First-principles data

compound & symmetry & system & functional & remark & theoretical bandgap energy [eV] & expt. \\
\hline
lead borophosphate (PbBPO5) & P3_121, no. 152 & +2.4% isotropic strain within the (10-10) plane & B3PW91 & - & 6.2 & - \\
Ga1 In3 O16 V4 & C2, no. 5 & - & DFT-HSE06 & - & 3.1 & - \\
C3HClO3 & P2_1/c, no. 14 & - & GW (G0W0 from HSE06) & - & 8.2 & - \\
AuMnO2 & R-3m & on the lattice of AuCoO2 & DFT-PBEsol & - & 0.0 & - \\
IrO2 & Pa-3 & - & LDA+SOC & - & 0.0 & IrO2 (rutile, P42/mnm): band gap = 0 eV (metallic, no gap) \\
C2 N2 Se1 & Pbca, no. 61 & at the lattice parameters of C2N2S & rVV10 & - & 3.0 & - \\
Cl6 Na2 Os1 & R-3, no. 148 & - & revTPSS & doubtful & 0.0 & - \\
Ir3 Ru7 & P-6m2, no. 187 & - & DFT (LDA) & - & 0.0 & - \\
Ag1 Au1 La1 & I4mm, no. 107 & at the lattice parameters of HfAuAg & DFT-HSE06 & - & 0.0 & - \\
AgHgSI & Pmma & +2.4% biaxial strain in the (001) plane & LMBJ & - & 2.2 & - \\
Cd1 Mg1 Se3 Zn1 & Imm2, no. 44 & - & DFT-PBEsol & - & 1.2 & - \\
Ge1 S6 Sn2 & R-3, no. 148 & at 3 GPa & DFT-HSE06 & - & 1.8 & - \\
lanthanum fluoroselenide (LaSeF) & P6_3/mmc, no. 194 & +1% isotropic strain within the (0001) plane & DFT-PBEsol & - & 1.5 & unstrained LaSeF (P63/mmc): band gap = 2.81 eV (powder, diffuse reflectance) \\
Cl2 P1 & P-1, no. 2 & - & GW (G0W0 from PBE) & - & 4.5 & - \\
Hf1 Mo1 Nb1 & P3m1, no. 156 & - & SCAN+rVV10 & - & 0.0 & - \\
Sc2Co3Ir3B4 & P6/mmm & - & DFT-PBEsol & - & 0.0 & - \\
Al1 Pd2 Pt2 & I4/mmm, no. 139 & - & DFT (LDA) & - & 0.0 & - \\
T-yttrium orthoniobate & - & - & GW (G0W0 from r2SCAN) & - & 5.9 & YNbO4 (C2/c): band gap = 4.4 eV (transmittance) \\
B1 Ga3 N2 Sb2 & Pm, no. 6 & - & sX-LDA & - & 0.0 & - \\
Mo3 S2 Se4 & P3m1, no. 156 & - & HSE06+D3(BJ) & - & 0.9 & - \\
Bi1 Cu2 & P6_3/mmc, no. 194 & - & DFT-HSE06 & - & 0.0 & - \\
Au1 Cu3 Pd1 & C2/c, no. 15 & +3% [010]/[100] shear strain & DFT-HSE06 & - & 0.0 & - \\
Br6 K2 Li1 Sc1 & I4/m, no. 87 & +1.5% isotropic strain within the (001) plane & WC & - & 3.1 & - \\
zinc blende magnesium selenide & F-43m, no. 216 & +3% isotropic strain within the (001) plane & DFT-HSE06 & - & 3.4 & unstrained MgSe (zincblende, F-43m): band gap = 4.0 eV \\
C14H18Au2Cl4N2 & C2/m, no. 12 & +0.75% isotropic strain within the (001) plane & HSE06+D3 & - & 2.7 & - \\
Mo7Ni & P2/m & - & DFT-HSE06 & - & 0.0 & - \\
C6H4BrNO & P2_1, no. 4 & at 1 GPa & HSE06+D3(BJ) & - & 2.1 & - \\
C6H6N2OS2 & P2_1, no. 4 & at 0.5 GPa & HSE06+D3(BJ) & - & 2.7 & - \\
Cd1 Pb1 S4 Tl2 & I-42m, no. 121 & - & HSEsol & - & 1.2 & - \\
C3H6CrN2O6 & P2_1/m, no. 11 & at 0.5 GPa & DFT-HSE06 & - & 2.8 & - \\
PdNiInSn & P4mm & -3.6% uniaxial strain along [001], other dimensions held & HSE12s & - & 0.0 & - \\
GeSiC & Ima2 & at 1.5 GPa & DFT-HSE06 & - & 0.0 & - \\